First-principles data

CdSn4S4Te (space group I4/m, no. 87)
functional: PBEsol
DOS within ~0.2 eV of EF: 0.065 states/eV per atom

TaV7 (space group I4/mmm), +1.5% shear strain between [001] and [100]
functional: SevenNet-l3i5 (machine-learned potential)
E(ε) − E(0): 0.393 meV/atom
shear stress: 0.597 GPa

PbMg2Cl6 (space group P-31m, no. 162), +3% biaxial strain in the (0001) plane, other dimensions held
functional: HSE06+BSE
binding energy Eb of the lowest-energy direct exciton: 0.838 eV
photon energy of the first optically allowed exciton resonance: 4.338 eV
n(589 nm) with excitonic effects: 2.067

MnCrW2 (space group Fm-3m, no. 225)
functional: AM05
DOS within ~0.2 eV of EF: 0.842 states/eV per atom
average vF: 3.223 10⁵ m/s
shear modulus (VRH average): 130.3 GPa
modulus of elasticity (Hill average): 343.2 GPa
c11: 499.6 GPa
c12: 219.1 GPa

PbSnSeTe (space group R3m, no. 160)
functional: rVV10
V/N: 32.1 Å3/atom

Ca3HfCrO7 (space group I4mm)
functional: r2SCAN
ΔEf: -3.09 eV/atom

AgNCO (space group R3m, no. 160), on the lattice of NaNCO
functional: DD-RSH-CAM
calculated bandgap energy: 5.22 eV

ordered LaNiSn0.5Si0.5As (space group P4mm, no. 99)
functional: AM05
V/N: 20.8 Å3/atom

NaIBr2 (space group R-3m, no. 166)
functional: r2SCAN
average electron effective mass: 0.44 m_0

FeOsBaO6 (space group P-31m, no. 162)
functional: PBEsol+DMFT
calculated bandgap energy: 0.00 eV

Pd6Se (space group R-3m, no. 166)
functional: r2SCAN
DOS within ~0.2 eV of EF: 0.790 states/eV per atom

PtSe5SF2 (space group P1, no. 1), on the lattice of NiSe5SF2
functional: rev-vdW-DF2
calculated minimum direct band gap: 0.822 eV

C2H12B2N2 (space group P21/c, no. 14)
functional: TASK
hole effective mass (harmonic mean over directions): 2.020 m_0

AlFeRuCr (space group F-43m, no. 216)
functional: PBEsol
net spin moment: 0.24 Bohr magnetons per atom

BiNS2F6 (space group Cmmm, no. 65)
functional: LDA
remark: doubtful: it relaxed to a cell whose proportions differ from the given one's by over 8%
V/N: 15.0 Å3/atom

PtFe7 (space group Pmmm, no. 47)
functional: PET-OMat-S (machine-learned potential)
bulk modulus: 126 GPa

C8H16N2O8S2 (space group P-1, no. 2), at 2 GPa
functional: rVV10
lowest optical phonon frequency at Γ (imaginary shown as negative): 41.36 cm-1

GaZnTi2 (space group P4/mmm, no. 123)
functional: AM05
DOS within ~0.2 eV of EF: 0.914 states/eV per atom
average vF: 2.616 10⁵ m/s

Pd3Co3FeMn (space group P4mm, no. 99)
functional: MACE-MPA-0 (machine-learned potential)
bulk modulus: 158 GPa

Al3Cu2Co (space group P-3m1, no. 164)
functional: PBEsol+DMFT
calculated bandgap energy: 0.00 eV

InAgIrMg (space group P-42m, no. 111)
functional: vdW-DF-cx
remark: doubtful: it includes the strain energy of another functional's geometry
ΔEf: -0.17 eV/atom

Pd6RhCr (space group P4/mmm, no. 123)
functional: r2SCAN
remark: not the ground state; doubtful
c13: 150.6 GPa
c33: 235.4 GPa
c44: 93.45 GPa
maximum local spin moment: 3.542 μ_B
Poisson's ratio (Hill): 0.332
longitudinal acoustic velocity (polycrystalline average): 4.930 km/s

Ga6Mo (space group Fm-3m, no. 225)
functional: r2SCAN
ΔEf: 0.09 eV/atom

TiCo (space group Pm-3m), -3.6% uniaxial strain along [111]
functional: HSE12s
remark: doubtful
net spin moment: 0.44 Bohr magnetons per atom

CoMgLi2N2 (space group R3m, no. 160)
functional: PBEsol
remark: not the ground state
V/N: 9.3 Å3/atom

AgNiPt4 (space group P4/mmm, no. 123), spins alternating (001) planes
functional: PBEsol
net spin moment: 0.00 Bohr magnetons per atom

K2NiF4-type FeSr2O4, spins parallel
functional: OFR2
DOS within ~0.4 eV of EF: 0.331 states/eV per atom
spin polarisation in the vicinity of the Fermi level: -50.87 %
maximum local spin moment: 2.840 μ_B
observed: FeSr2O4 (I4/mmm): ordered moment 3.5 μB (for Fe, the largest in a cycloid that falls to 1.9 μB, at 1.8 K, by neutron diffraction, on a powder)

In4AlPAs4 (space group Imm2)
functional: SevenNet-0 (machine-learned potential)
Debye temperature ΘD from the average sound velocity: 231.1 K

In2NaAgTe4 (space group I-42m, no. 121)
functional: r2SCAN
V/N: 35.9 Å3/atom

Ni2Co4Fe2Mn (space group P3m1, no. 156)
functional: HSE06
calculated bandgap energy: 0.00 eV

AuAgCs2Cl6 (space group I4/mmm, no. 139), +1.6% uniaxial strain along [001]
functional: PBEsol
average electron effective mass: 0.29 m_0

Au3Nb5 (space group P4/mmm, no. 123)
functional: PBEsol+DMFT
calculated bandgap energy: 0.00 eV